Simulation summary

Calculations on a (001)-oriented surface of monoclinic RbBSe3 (P21/c, #14) (t_film = 5.9 Å) with DFT-r2SCAN yield an ionization energy of 4.8 eV.

Calculations on the (11-20) surface of InGaN2 (P3m1) (10.1 Å film) with DFT-PBEsol yield an ionization energy of 5.4 eV.

Calculations on a sheet of orthorhombic GeS (Pnma) (2 layers) with rVV10 yield an ionization energy of 5.1 eV. As measured, GeS (orthorhombic (GeS-type, Pnma)) has an ionisation energy of 5.7 eV (photoemission).

Calculations on the (11-20) surface of Al2SbP (R3m) (8.2 Å film) with DFT-HSE06 yield an ionization energy of 5.5 eV.

Calculations on the (110) surface of SnGe (F-43m) (11.0 Å film, hydrogen-capped) with optB88-vdW yield an ionization energy of 4.7 eV.

Calculations on a (010)-oriented surface of monoclinic InAl3AsBi3 (Cm, #8) (t_film = 8.9 Å) with r²SCAN+rVV10 yield an ionization energy of 4.7 eV.

Calculations on a (010)-oriented surface of orthorhombic ordered Ba0.2Sr0.8O (Immm, #71) (t_film = 5.2 Å) with DFT-PBE yield an ionization energy of 3.3 eV.

With HSE06@PBE, we obtain for a (110)-oriented surface of zinc-blende InP (F-43m, #216) (t_film = 6.3 Å) an ionization energy of 5.6 eV. In the lab, it shows an ionisation energy of 5.68 eV (single crystal, (110) face, photoelectric threshold).

With optB88-vdW, we obtain for a (110)-oriented surface of Si-I (H-terminated 3.8 Å slab) an ionization energy of 5.3 eV.

Calculations on a (100)-oriented surface of orthorhombic ordered AlP0.8As0.2 (Imm2, #44) (t_film = 3.9 Å) with DFT-r2SCAN yield an ionization energy of 6.2 eV.

Calculations on the (0001) surface of beta-Ge3N4 (P63/m) (7.8 Å film) with DFT-PBEsol yield an ionization energy of 6.0 eV.

With LAK, we obtain for a (001)-oriented surface of B1 SrO (t_film = 10.4 Å) an ionization energy of 3.8 eV.

Calculations on a two-dimensional structure of monoclinic PtSnS4 (C2/m, #12) (1 monolayer) with HSE06@PBE yield an ionization energy of 6.7 eV.

With DFT (LDA), we obtain for a (100)-oriented surface of beta-Ga2O3 (C2/m, #12) (t_film = 17.9 Å) an ionization energy of 7.4 eV.

Calculations on a (110) slab of PbSe (~13 Å thick, outermost Pb replaced by Cd) with HSE06@PBE yield an ionization energy of 5.4 eV.

Calculations on a (100)-oriented surface of orthorhombic Ga2InN3 (Cmc21, #36) (t_film = 5.0 Å) with DFT-PBE yield an ionization energy of 5.9 eV.

With HSE06@PBE, we obtain for a (110)-oriented surface of tetragonal ordered Sn0.25Si0.25Ge0.5 (I-42d, #122) (H-terminated 10.3 Å slab) an ionization energy of 4.8 eV.

Calculations on a (100)-oriented surface of tetragonal WO3 (P4/ncc, #130) (t_film = 5.2 Å) with DFT-PBEsol yield an ionization energy of 8.4 eV.

With revPBE+D3(BJ), we obtain for a (111) slab of SrF2 (~10 Å thick, outermost F replaced by H) an ionization energy of 5.6 eV.

With DFT-PBEsol, we obtain for a (11-20)-oriented surface of rhombohedral ordered Cd0.5Hg0.5S (R3m, #160) (t_film = 4.1 Å) an ionization energy of 5.7 eV.

With HSE06@PBE, we obtain for a (100)-oriented surface of monoclinic Pb3SnSe2Te2 (C2/m, #12) (t_film = 14.4 Å) an ionization energy of 4.1 eV.

With DFT (LDA), we obtain for a (010)-oriented surface of monoclinic AlBN2 (Cm, #8) (t_film = 8.1 Å) an ionization energy of 5.0 eV.

With DFT-PBEsol, we obtain for a (101)-oriented surface of collapsed tetragonal Fe2CaAs2 (t_film = 3.7 Å) (remark: doubtful) an ionization energy of 4.8 eV.

With DFT-PBEsol, we obtain for a (100)-oriented surface of orthorhombic TlCsP2S6 (Imm2, #44) (t_film = 7.1 Å) an ionization energy of 5.6 eV.

Calculations on a (001)-oriented surface of α-cristobalite GeO2 (t_film = 9.1 Å) with HSE03 yield an ionization energy of 9.2 eV.

Calculations on a two-dimensional structure of r-BN (thickness of 2 layers) with rev-vdW-DF2 (remark: doubtful) yield an ionization energy of 5.9 eV.

Calculations on a two-dimensional structure of Ga5InSe6 with PBE+D3(BJ) (remark: doubtful) yield an ionization energy of 5.8 eV.

With DFT-r2SCAN, we obtain for a (110) film of InAs (about 13 Å thick, with Sb for the outermost As) an ionization energy of 4.7 eV.

With PBE0@PBE, we obtain for a (110)-oriented surface of zinc-blende CdTe (F-43m, #216) (t_film = 9.4 Å) an ionization energy of 6.1 eV. In the lab, the (110) surface of CdTe (F-43m) shows an ionisation energy of 5.78 eV ((110) face, photothreshold).

Calculations on a (110)-oriented surface of tetragonal ScYN2 (P4/mmm, #123) (t_film = 9.5 Å) with r²SCAN+rVV10 yield an ionization energy of 3.4 eV.

Calculations on a (11-20)-oriented surface of trigonal ordered Ga0.5Al0.5N (P3m1, #156) (t_film = 6.3 Å) with HSE06@PBE yield an ionization energy of 6.7 eV.

With rev-vdW-DF2, we obtain for a two-dimensional structure of monoclinic PtSn3Se8 (C2/m, #12) (thickness of 2 layers) an ionization energy of 5.9 eV.